## La$_3$FeAl$_2$O$_9$ (P4/mmm), -1% strain applied along the [001] axis
PBEsol results
calculated electronic band gap: 0.00 eV

## CdAlGaS$_4$ (I$\bar{4}$), biaxially strained by -3% in the (110) plane
rev-vdW-DF2 results
calculated electronic band gap: 2.14 eV

## β-silicon nitride, P63 before optimization
vdW-DF-C09 results
calculated electronic band gap: 4.06 eV
measured: Si3N4 (amorphous): band gap 5.0 eV (approximate value)

## InB$_5$N$_6$ (Cm)
HSE06@PBE results
calculated electronic band gap: 1.88 eV

## TiTa (Cmmm)
r2SCAN+D3(BJ) results
calculated electronic band gap: 0.00 eV

## Ag$_3$AsSe$_3$ (R3c), biaxially strained by +1.5% in the (0001) plane
mBJ results
remark: doubtful: the k-points may have missed a band edge, or a crossing of bands
calculated electronic band gap: 1.07 eV

## Pb2HfZrO6 (P4mm), -0.8% biaxial strain in the (110) plane
PBE results
calculated electronic band gap: 2.17 eV

## C (carbon), 2D form, uniaxial strain ε$_{xx}$ = -3%, x ∥ shortest lattice vector
LDA results
calculated electronic band gap: 0.00 eV

## LuTaO$_4$ (lutetium tantalate) (I$\bar{4}$m2)
PBEsol results
calculated electronic band gap: 2.63 eV

## SrMnF$_4$ (I4/mcm)
HSE06 results
calculated electronic band gap: 4.80 eV

## InGaP$_2$ (P$\bar{4}$m2), at the lattice parameters of InGaAs$_2$
HSE06 results
calculated electronic band gap: 1.10 eV
measured: InGaP2 (phase not stated): band gap 1.83 eV (p-type)

## HfTiO$_4$ (hafnium titanate) (P6$_3$)
HSE06 results
calculated electronic band gap: 5.77 eV
measured: HfTiO4 (orthorhombic, Pbcn): optical gap 3.42 eV (film, annealed, indirect allowed transition, XPS Hf:Ti 0.38:0.62, optical absorption)

## InAlSb$_2$ (Cm), +1% biaxial strain in (100), no Poisson relaxation
LDA (VWN) results
calculated electronic band gap: 0.00 eV

## Rb$_4$Pd$_3$Ni$_3$S$_8$ (C2)
r²SCAN results
calculated electronic band gap: 1.14 eV

## InGaAsSb (Pmm2)
rSCAN results
calculated electronic band gap: 0.00 eV

## PtMn (R$\bar{3}$m)
LDA (VWN) results
remark: not the ground state
calculated electronic band gap: 0.00 eV
measured: PtMn (P4/mmm): band gap 0 eV (metallic, no gap)

## orthorhombic germanium monosulfide (Pnma), biaxially strained by -1% in the (100) plane
LDA results
calculated electronic band gap: 0.78 eV
measured: unstrained GeS (Pnma): band gap 1.6 eV

## NbCrSe$_2$ (P$\bar{6}$m2), biaxially strained by -1% in the (10$\bar{1}$0) plane
PBEsol results
remark: not the ground state
calculated electronic band gap: 0.00 eV

## LiI (lithium iodide) (P6$_3$/mmc)
HSE06@PBE results
calculated electronic band gap: 5.18 eV
measured: LiI (Fm-3m): band gap 5.9 eV

## LaSi$_2$ (lanthanum disilicide) (P6/mmm)
PBE results
calculated electronic band gap: 0.00 eV
measured: LaSi2 (tetragonal, I41/amd): band gap 0 eV (a metal, no gap)

## WMoN (P2/m)
LAK results
calculated electronic band gap: 0.00 eV

## tetragonal Li2TiMoO6 (#123), 10 GPa
PBE results
calculated electronic band gap: 0.00 eV

## MgGePBi (R3m), ε = +1.6% along [1$\bar{1}$00], all other strain components zero
PBE results
calculated electronic band gap: 0.00 eV

## α-quartz GeO2 (P3221), +1% biaxial strain in the (0001) plane
LAK results
calculated electronic band gap: 3.94 eV
measured: unstrained GeO2 (hexagonal, quartz type, P3121): band gap 6.6 eV